When SbSeI [Pnma] is calculated with r2SCAN+rVV10, the volume per atom is 32.0 Å3/atom. As measured, SbSeI (Pnma) has a volume of 31.15 Å³/atom (diffraction).
When Hf2MoSi2 [P4/mbm] is calculated with the RPA on the volume (on r2SCAN's orbitals), the RPA atomic volume is 16.54 Å3/atom.
When Hf5Ge3B [P63/mcm] is calculated with DFT (r2SCAN), the magnetic moment per atom is 0.00 μB/atom.
When Pd3Si [Pm-3m] is calculated with DFT (r2SCAN), the theoretical band gap is 0.00 eV.
When CaNiGe2 [Cmcm] is calculated with DFT (r2SCAN), the volume per atom is 18.2 Å3/atom.
We ran DFT (r2SCAN) on RbAlSiO4 [Pna2_1] and found that its calculated density is 3.16 g/cm3, its energy above the lowest-energy combination of other phases is -49 meV per atom and its cohesive energy per atom is 5.93 eV per atom. Experiment gives it a density of 3.14 g/cm³.
When HgP [C2/m] is calculated with DFT (r2SCAN), the magnetic moment per atom is 0.00 μB/atom.
We ran DFT (r2SCAN) on RbTlO2 [R-3m] and found that its ΔHf is -1.12 eV per atom.
When ZrTi2Ge [P4_2/n] is calculated with DFT (r2SCAN), the calculated density is 5.82 g/cm3, the energy above the lowest-energy combination of other phases is 117 meV per atom, the cohesive energy per atom is 5.24 eV per atom and the density of states at the Fermi level is 0.57 per eV per atom.
When Li2MnH4 [Cmmm] is calculated with r2SCANh, the theoretical band gap is 1.77 eV.
When Magnéli phase V4O7 is calculated with r2SCAN+U, the rigidity modulus is 92 GPa and the Young's modulus is 243 GPa.
When NdTa2O6F(0 0 1) surface [Imma] is calculated with DFT (r2SCAN) (remark: may be polar), the γ_surf is 1.19 J/m².